{"compound": "orthorhombic Hf₄C₃O", "space_group": "Cmmm", "method": "HISS", "volume per atom [Å³/atom]": 12}
{"compound": "cubic ordered Ge₀.₁₂₅Si₀.₈₇₅", "space_group": "P4̄3m", "method": "Tersoff (force field)", "volume per atom [Å³/atom]": 20}
{"compound": "rhombohedral AlInO₃", "space_group": "R3m", "system": "+0.5% uniaxial deformation along [112̄0]", "method": "PET-OMAD-S (machine-learned potential)", "volume per atom [Å³/atom]": 11}
{"compound": "tetragonal Al₂CuPt", "space_group": "I4/mmm", "method": "r2SCAN", "volume per atom [Å³/atom]": 14}
{"compound": "tetragonal ZnMoTiHf", "space_group": "P4mm", "method": "r2SCAN+SOC", "volume per atom [Å³/atom]": 17}
{"compound": "hexagonal SnCuSr", "space_group": "P6₃/mmc", "method": "LDA", "volume per atom [Å³/atom]": 25}
{"compound": "triclinic Cd₄MgSe₄S", "space_group": "P1", "method": "r2SCAN", "volume per atom [Å³/atom]": 28}
{"compound": "wurtzite CdSe", "space_group": "P63mc", "system": "+0.5% biaxial strain in the (10-10) plane", "method": "BEEF-vdW", "volume per atom [Å³/atom]": 31, "expt.": "unstrained CdSe (P63mc): volume = 28.05 Å³/atom (diffraction)"}